DFT results

r2SCAN meta-GGA run on W₅Mo₂ (No. 69), uniaxial strain ∥ [010]: +3.6%, transverse dimensions constant finished: ⟨dNN⟩ = 2.737 Å, shortest bond length from W to its first coordination sphere = 2.734 Å, maximum first-shell W–neighbour separation r_max = 2.807 Å
r2SCAN meta-GGA run on zinc blende boron monophosphide finished: static k value = 8.8; vs observed: static permittivity 11
DFT (PBE) run on α-FeSO4 (Cmcm), +2.4% uniaxial strain along [100] finished: net spin moment = 0.67 μB/atom
DFT (PBE) run on CuPd₂AuSn₂ (No. 164) finished: formation enthalpy = -0.24 eV atom⁻¹
r2SCAN+D3(BJ) run on wurtzite indium(III) antimonide (No. 186) finished: bulk modulus B = 44 GPa; vs observed: InSb (F-43m): bulk modulus 48.1 GPa (single crystal, 0 K, ultrasonic pulses)
PET-OMat-S+D3(BJ) (machine-learned potential) run on Ca₂TiGeN₄ (No. 82), -2% biaxial strain parallel to (001) finished: V/N = 13.9 Å^3/atom
DFT (PBE) run on α-cristobalite germanium oxide finished: energy per atom referenced to the I4̄m2 structure = -3.62 meV/atom
DFT (PBEsol) run on RbAgO (No. 139) (remark: doubtful) finished: hole eff. mass (directional harmonic avg.) = 3.619 m_0
DFT (PBEsol) run on ordered W₀.₅Mo₀.₅N (No. 164), uniaxial [0001] strain of -1% finished: average strain perpendicular to the loading direction = 0.302 %
DFT (PBEsol) run on In2O (Pn-3m) finished: V/N = 21.2 Å^3/atom
DFT-LDA run on Hf₄Ta₃ (No. 44), pressure: 12 GPa finished: DOS within ~0.2 eV of EF = 1.175 states/eV per atom
PET-OMat-S (machine-learned potential) run on HfZrTi₂O₈ (No. 21) finished: V/N = 13.0 Å^3/atom
DFT-LDA run on TaSnS4, sheet finished: work function φ = 5.76 eV
B3PW91 run on zinc blende carborundum, pressure: 2 GPa finished: calculated bandgap = 2.80 eV; vs observed: SiC (3C, F-43m) at ambient pressure: band gap 2.2 eV (298 K)
DFT-LDA run on rock salt vanadium monocarbide (No. 225), pressure: 10 GPa (remark: without LO-TO splitting) finished: maximum zone-center phonon frequency (no LO-TO splitting) = 608 cm-1
MACE-MPA-0+D3(BJ) (machine-learned potential) run on BiSb₃Sn₄O₁₄ (No. 166) finished: formation enthalpy = -1.67 eV atom⁻¹
optB88-vdW run on BN (Fmm2), -3.6% biaxial strain in the (010) plane, other dimensions held finished: lowest zone-center optical phonon frequency (negative if imaginary) = 680.7 cm-1
HSE06+D3(BJ)-ATM run on 2H delafossite copper(I) gallium oxide, -1% biaxial strain parallel to (0001) finished: calculated bandgap = 2.22 eV; vs observed: unstrained CuGaO2 (phase not stated): optical gap 3.6 eV (direct absorption edge, at F and L points)
DFT (PBEsol) run on HgZn5Te6 (Cm) finished: formation enthalpy = -0.35 eV atom⁻¹
DFT (PBE) run on MgCdZn₂O₄ (No. 6), -0.8% biaxial strain parallel to (001) finished: electron effective mass m* = 0.17 m_0
PET-OMAD-S+D3(BJ) (machine-learned potential) run on ordered W₀.₅Mo₀.₅Se₂ (No. 51) finished: V/N = 18.7 Å^3/atom
vdW-DF-cx run on WSnS₃Se (No. 156), -1% biaxial strain parallel to (0001) finished: DOS within ~0.2 eV of EF = 0.287 states/eV per atom
HSEsol run on NaMnVF₆ (No. 102), +1% (001) biaxial strain, out-of-plane dimension fixed finished: net spin moment = 0.78 μB/atom
PBE+U run on orthorhombic gadolinium ferrite finished: formation enthalpy = -2.83 eV atom⁻¹; vs observed: formation enthalpy -1370 kJ/mol (compiled experimental thermochemistry)